Relaxed structures from a DFT study of InAs (F-43m) with Ca on 1.56% of the In sites (2.8×10²⁰ cm⁻³); periodic array of neutral dopants, at the undoped r2SCAN+rVV10 lattice

They can include metastable forms, forms that only their symmetry keeps from distorting, and reference structures, such as a clean host or a free molecule. Many lattices were held, and may come from another functional.

A doped cell (64 As, 1 Ca and 63 In atoms), relaxed in r2SCAN on the undoped crystal's lattice:
128
Lattice="0 12.1647 12.1647 12.1647 0 12.1647 12.1647 12.1647 0" pbc="T T T"
Ca 0 0 0
In 3.059 3.059 0.031
In 9.106 9.106 0.031
As 4.583 4.583 1.525
As 7.581 7.581 1.525
As 1.604 1.604 1.604
As 10.56 10.56 1.604
In 6.083 3.042 3.042
In 3.042 6.083 3.042
In 9.123 6.082 3.042
In 6.082 9.123 3.042
In 3.059 0.031 3.059
In 0.031 3.059 3.059
In 12.134 9.106 3.059
In 9.106 12.134 3.059
As 4.583 1.525 4.583
As 1.525 4.583 4.583
As 7.603 4.562 4.562
As 4.562 7.603 4.562
As 10.639 7.581 4.583
As 7.581 10.639 4.583
As 13.687 10.643 4.551
As 10.643 13.687 4.551
In 3.042 3.042 6.083
In 9.123 3.042 6.082
In 6.082 6.082 6.082
In 3.042 9.123 6.082
In 9.123 9.123 6.083
In 15.201 9.129 6.077
In 12.165 12.165 6.069
In 9.129 15.201 6.077
As 7.581 1.525 7.581
As 4.562 4.562 7.603
As 10.639 4.583 7.581
As 1.525 7.581 7.581
As 7.603 7.603 7.603
As 13.688 7.603 7.603
As 4.583 10.639 7.581
As 10.645 10.645 7.601
As 16.727 10.641 7.603
As 7.603 13.688 7.603
As 13.684 13.684 7.601
As 10.641 16.727 7.603
In 9.106 0.031 9.106
In 6.082 3.042 9.123
In 12.134 3.059 9.106
In 3.042 6.082 9.123
In 9.123 6.083 9.123
In 15.201 6.077 9.129
In 0.031 9.106 9.106
In 6.083 9.123 9.123
In 12.164 9.121 9.121
In 18.252 9.129 9.129
In 3.059 12.134 9.106
In 9.121 12.164 9.121
In 15.208 12.166 9.121
In 6.077 15.201 9.129
In 12.166 15.208 9.121
In 9.129 18.252 9.129
As 10.56 1.604 10.56
As 7.581 4.583 10.639
As 13.687 4.551 10.643
As 4.583 7.581 10.639
As 10.645 7.601 10.645
As 16.727 7.603 10.641
As 1.604 10.56 10.56
As 7.601 10.645 10.645
As 13.686 10.644 10.644
As 19.778 10.643 10.643
As 4.551 13.687 10.643
As 10.644 13.686 10.644
As 16.728 13.684 10.645
As 7.603 16.727 10.641
As 13.684 16.728 10.645
As 10.643 19.778 10.643
In 9.106 3.059 12.134
In 3.059 9.106 12.134
In 12.165 6.069 12.165
In 9.121 9.121 12.164
In 15.208 9.121 12.166
In 6.069 12.165 12.165
In 12.165 12.165 12.165
In 18.26 12.165 12.165
In 9.121 15.208 12.166
In 15.208 15.208 12.164
In 18.247 18.247 12.171
In 12.165 18.26 12.165
As 10.643 4.551 13.687
As 7.603 7.603 13.688
As 13.684 7.601 13.684
As 4.551 10.643 13.687
As 10.644 10.644 13.686
As 16.728 10.645 13.684
As 7.601 13.684 13.684
As 13.686 13.686 13.686
As 19.778 13.687 13.687
As 10.645 16.728 13.684
As 16.727 16.727 13.688
As 13.687 19.778 13.687
In 9.129 6.077 15.201
In 6.077 9.129 15.201
In 12.166 9.121 15.208
In 9.121 12.166 15.208
In 15.208 12.164 15.208
In 12.164 15.208 15.208
In 18.252 15.201 15.201
In 15.201 18.252 15.201
As 10.641 7.603 16.727
As 7.603 10.641 16.727
As 13.684 10.645 16.728
As 10.645 13.684 16.728
As 16.727 13.688 16.727
As 13.688 16.727 16.727
As 19.768 16.726 16.726
As 16.726 19.768 16.726
In 18.247 12.171 18.247
In 12.171 18.247 18.247
In 18.247 18.247 18.247
In 24.323 18.247 18.247
In 18.247 24.323 18.247
In 9.129 9.129 18.252
In 12.165 12.165 18.26
In 15.201 15.201 18.252
As 10.643 10.643 19.778
As 13.687 13.687 19.778
As 16.726 16.726 19.768
As 19.768 19.768 19.768
In 18.247 18.247 24.323
